DFT results

DFT-HSE06 run on Cd3Zn5S5Se3 in Cm finished: calculated largest eigenvalue gap in the neighborhood of the Fermi level = 2.237 eV, calculated energy of the lowest unoccupied state relative to the highest occupied state = 2.237 eV
DFT-HSE06 run on MgIn2SnAs4 in I-42m, substitutional Ca impurity at the Mg site, 1 out of 4 finished: calculated largest eigenvalue gap in the neighborhood of the Fermi level = 0.838 eV, calculated energy of the lowest unoccupied state relative to the highest occupied state = 0.838 eV
B3LYP run on Sr2GeO4 in Ama2, Y substituting for Sr (15-fold site), 1 in 8 finished: calculated largest eigenvalue gap in the neighborhood of the Fermi level = 2.501 eV, calculated energy of the lowest unoccupied state relative to the highest occupied state = 1.865 eV, total magnetic moment per cell = 1 Bohr magnetons, maximum site-projected spin moment = 0.216 Bohr magnetons
r²SCAN0 run on KMgCl3 in P4/mbm finished: calculated largest eigenvalue gap in the neighborhood of the Fermi level = 7.357 eV, calculated energy of the lowest unoccupied state relative to the highest occupied state = 7.357 eV
HISS run on Y4Zr3O12 in P-1, substitutional Ta impurity at the Zr site (site 2 of 2), 1 out of 6 finished: calculated largest eigenvalue gap in the neighborhood of the Fermi level = 4.504 eV, calculated energy of the lowest unoccupied state relative to the highest occupied state = 2.181 eV, total magnetic moment per cell = 1 Bohr magnetons, maximum site-projected spin moment = 0.455 Bohr magnetons
M06-HF run on MgCd5STe5 in P3m1, neutral S antisite on the Te site (site 2 of 5), 36-atom host supercell finished: calculated largest eigenvalue gap in the neighborhood of the Fermi level = 6.270 eV, calculated energy of the lowest unoccupied state relative to the highest occupied state = 6.270 eV
LC-ωPBE run on Cd4STe3 in Pmn21, Hg substituting for Cd (site 3 of 3), 1 in 16 finished: calculated largest eigenvalue gap in the neighborhood of the Fermi level = 6.149 eV, calculated energy of the lowest unoccupied state relative to the highest occupied state = 6.149 eV
DFT-HSE06 run on SrTa2V2O11 in Cm, substitutional Nb impurity at the vanadium site (site 2 of 2), 1 out of 4 finished: calculated largest eigenvalue gap in the neighborhood of the Fermi level = 4.345 eV, calculated energy of the lowest unoccupied state relative to the highest occupied state = 4.345 eV
HISS run on Cu2NiSnO4 in P2/m, neutral Ni vacancy, 32-atom host supercell finished: calculated largest eigenvalue gap in the neighborhood of the Fermi level = 1.358 eV, calculated energy of the lowest unoccupied state relative to the highest occupied state = 0.000 eV, total magnetic moment per cell = 4 Bohr magnetons, maximum site-projected spin moment = 1.764 Bohr magnetons
AM05 run on MgZn6Te7 in R3m, neutral Te antisite on the Zn site (site 6 of 6), 42-atom host supercell finished: calculated largest eigenvalue gap in the neighborhood of the Fermi level = 0.726 eV, calculated energy of the lowest unoccupied state relative to the highest occupied state = 0.726 eV
DFT-r2SCAN run on NaScIn2Cl6 in R3 finished: calculated largest eigenvalue gap in the neighborhood of the Fermi level = 3.300 eV, calculated energy of the lowest unoccupied state relative to the highest occupied state = 3.300 eV
DFT-HSE06 run on Cs5CuBi2 in R-3m, neutral Bi antisite on the Cu site, 32-atom host supercell (remark: doubtful) finished: calculated largest eigenvalue gap in the neighborhood of the Fermi level = 0.374 eV, calculated energy of the lowest unoccupied state relative to the highest occupied state = 0.374 eV
r²SCAN+SOC run on CdSiP2 (cadmium silicon phosphide) in I-42d, substitutional Cu impurity at the Cd site, 1 out of 8 finished: calculated largest eigenvalue gap in the neighborhood of the Fermi level = 1.418 eV, calculated energy of the lowest unoccupied state relative to the highest occupied state = 0.000 eV; vs experimental value: undoped CdSiP2 (chalcopyrite, I-42d): band gap = 2.2 eV (0 K)
B3PW91 run on BaHfS3 in R-3c, neutral S vacancy, 30-atom cell (remark: doubtful: the moment doesn't fit the electron count, so bands are partly filled on this k-mesh) finished: calculated largest eigenvalue gap in the neighborhood of the Fermi level = 1.894 eV, calculated energy of the lowest unoccupied state relative to the highest occupied state = 0.000 eV, total magnetic moment per cell = 1 Bohr magnetons, maximum site-projected spin moment = 0.178 Bohr magnetons
DFT-HSE06 run on HfZrSnSe6, substitutional Pt impurity at the Zr site in a sheet, 1 out of 4 finished: calculated largest eigenvalue gap in the neighborhood of the Fermi level = 0.984 eV, calculated energy of the lowest unoccupied state relative to the highest occupied state = 0.984 eV
PBEsol0 run on Cd4HgS3Te2 in Cm, neutral Te vacancy (site 1 of 2), 30-atom cell finished: calculated largest eigenvalue gap in the neighborhood of the Fermi level = 0.839 eV, calculated energy of the lowest unoccupied state relative to the highest occupied state = 0.839 eV
AM05 run on Ag4TeO4S in P2_13, substitutional Pb impurity at the Ag site (3-fold site), 1 out of 16 finished: calculated largest eigenvalue gap in the neighborhood of the Fermi level = 0.970 eV, calculated energy of the lowest unoccupied state relative to the highest occupied state = 0.000 eV
B3LYP run on Ac2ZnMnO6 in C2/m, neutral Mn antisite on the Ac site, 30-atom host supercell finished: calculated largest eigenvalue gap in the neighborhood of the Fermi level = 2.851 eV, calculated energy of the lowest unoccupied state relative to the highest occupied state = 2.851 eV, total magnetic moment per cell = 13 Bohr magnetons, maximum site-projected spin moment = 3.495 Bohr magnetons
DFT-r2SCAN run on H3GaNF3 in C2, substitutional Al impurity at the Ga site, 1 out of 6 (remark: doubtful: the cells may differ in a second way, such as a distortion that only some of them made, so their differences needn't come from the stated change) finished: calculated largest eigenvalue gap in the neighborhood of the Fermi level = 6.511 eV, calculated energy of the lowest unoccupied state relative to the highest occupied state = 6.511 eV
r²SCANh run on NaNiSO4F in C2/c, Ca substituting for Na, 1 in 4 (remark: not the ground state) finished: calculated largest eigenvalue gap in the neighborhood of the Fermi level = 3.575 eV, calculated energy of the lowest unoccupied state relative to the highest occupied state = 0.000 eV, total magnetic moment per cell = 7 Bohr magnetons, maximum site-projected spin moment = 1.575 Bohr magnetons
r²SCAN+rVV10 run on La2PbSnO6 in R3, substitutional N impurity at the O site (3-fold site), 1 out of 24 finished: calculated largest eigenvalue gap in the neighborhood of the Fermi level = 1.845 eV, calculated energy of the lowest unoccupied state relative to the highest occupied state = 0.496 eV
HISS run on BaSnO3 (barium stannate) in Imma (remark: doubtful) finished: calculated largest eigenvalue gap in the neighborhood of the Fermi level = 3.954 eV, calculated energy of the lowest unoccupied state relative to the highest occupied state = 3.954 eV; vs experimental value: BaSnO3 (perovskite, Pm-3m): band gap = 3.1 eV
r²SCAN+D3(BJ) run on SrCaAl4O8 in Imm2 finished: calculated largest eigenvalue gap in the neighborhood of the Fermi level = 5.110 eV, calculated energy of the lowest unoccupied state relative to the highest occupied state = 5.110 eV
DFT-HSE06 run on Ag3AsO4 (silver arsenate) in P-1, neutral O vacancy (site 3 of 4), 32-atom host supercell finished: calculated largest eigenvalue gap in the neighborhood of the Fermi level = 1.985 eV, calculated energy of the lowest unoccupied state relative to the highest occupied state = 1.985 eV; vs experimental value: undoped Ag3AsO4 (P-43n): band gap = 1.6 eV (powder)
LMBJ run on Al2NP in Pmn2_1, neutral O interstitial, 32-atom host supercell finished: calculated largest eigenvalue gap in the neighborhood of the Fermi level = 1.103 eV, calculated energy of the lowest unoccupied state relative to the highest occupied state = 1.103 eV
r²SCAN+D3(BJ) run on Zn2In2S5 in R3m, Br substituting for S (next to 1 Zn), 1 in 20 finished: calculated largest eigenvalue gap in the neighborhood of the Fermi level = 0.445 eV, calculated energy of the lowest unoccupied state relative to the highest occupied state = 0.000 eV; vs experimental value: undoped Zn2In2S5 (IIIa, R3m): band gap = 2.62 eV (300 K, direct, E perpendicular to c, reflection)
DFT-HSE06 run on Ba2SrV2O8 in R-3m, neutral O vacancy (2-fold site), 26-atom host supercell (remark: doubtful: the cell's symmetry or starting geometry may have kept it from a lower structure) finished: calculated largest eigenvalue gap in the neighborhood of the Fermi level = 2.860 eV, calculated energy of the lowest unoccupied state relative to the highest occupied state = 2.260 eV
r²SCAN+D3(BJ) run on Cd7Se6Te in I-4m2, substitutional P impurity at the Se site (site 2 of 3), 1 out of 12 finished: calculated largest eigenvalue gap in the neighborhood of the Fermi level = 0.840 eV, calculated energy of the lowest unoccupied state relative to the highest occupied state = 0.000 eV
HSEsol run on Sr2ScNbO6 in C2/m finished: calculated largest eigenvalue gap in the neighborhood of the Fermi level = 4.558 eV, calculated energy of the lowest unoccupied state relative to the highest occupied state = 4.558 eV
DFT (LDA) run on Cd3S2Se in Pmn2_1 finished: calculated largest eigenvalue gap in the neighborhood of the Fermi level = 0.492 eV, calculated energy of the lowest unoccupied state relative to the highest occupied state = 0.492 eV
DFT-HSE06 run on SrFeO2Cl in C2/m, neutral O vacancy (3-fold site), 30-atom host supercell (remark: not the ground state; doubtful) finished: calculated largest eigenvalue gap in the neighborhood of the Fermi level = 0.885 eV
DFT-r2SCAN run on CsAg3Se2 in C2/m finished: calculated largest eigenvalue gap in the neighborhood of the Fermi level = 0.518 eV, calculated energy of the lowest unoccupied state relative to the highest occupied state = 0.518 eV